Calculations on rhombohedral graphite (C) ((0001) in-plane biaxial strain of -2.4%) with r2SCAN+rVV10 yield a lattice constant a of 2.398 Å, a lattice constant c of 9.936 Å, a density of 2.417 g/cm³, a mean distance to the nearest neighbour of 1.385 Å, a shortest distance from C to its first shell of neighbours of 1.385 Å and a longest distance from C to its first shell of neighbours of 1.385 Å. Experiment gives unstrained C (hexagonal (graphite), P63/mmc) a density of 2.25 g/cm³. Experiment gives unstrained C (rhombohedral graphite, R-3m) a = 2.46, c = 10.061 Å (hexagonal axes, X-ray diffraction).
Calculations on RbCrSe2 [R3m] with r2SCAN yield a largest spin moment on one atom of 3.132 μB.
Calculations on Li$_2$AlCoO$_4$ [No. 10] with N12 (remark: doubtful) yield a static dielectric constant of 13.
With r2SCANh, we obtain for Sr$_2$Sc$_3$InO$_8$ [No. 8] (remark: doubtful: it includes the strain energy of another functional's geometry) an energy of mixing from SrSc2O4 and SrIn2O4 in the Cmcm structure of 7.709 meV/atom.
With r2SCAN, we obtain for beta-W a lattice constant a of 5.053 Å, a density of 18.92 g/cm³ and a mean distance to the nearest neighbour of 2.601 Å. As measured, it has a = 5.04 Å (β (A15), unstable phase) and a density of 19 g/cm³ (β (A15)).
With r2SCAN, we obtain for BaAgSi [No. 194] a phonon-limited resistivity at 300 K of 32 μΩ cm.
With PBEsol, we obtain for ordered CdSe$_{0.25}$Te$_{0.75}$ [No. 156] a computed smallest direct gap of 0.325 eV.
With optB88-vdW, we obtain for AgAlSe2 [R-3m] a computed smallest direct gap of 1.299 eV. When AgAlSe2 (I-42d) is measured, the band gap is 2.55 eV.
With LDA, we obtain for Sc$_3$Se$_2$S [No. 71] a volume of 19 Å³ per atom.
Calculations on NbTa$_2$ [No. 227] with PET-MAD-S 1.6 (machine-learned potential) yield a shear modulus (Hill average) of 55.78 GPa, a Young's modulus (Hill average) of 149.2 GPa, an elastic constant C11 of 240.0 GPa, an elastic constant C12 of 108.8 GPa, an elastic constant C44 of 50.07 GPa and a Poisson's ratio (Hill average) of 0.337.
With PET-OMat-S (machine-learned potential), we obtain for VSb$_4$ [No. 15] a lowest optical phonon at the zone centre (negative if imaginary) of 52.73 cm⁻¹.
With HSE06, we obtain for Pb$_4$MgS$_3$Se$_2$ [No. 107] a volume of 26 Å³ per atom.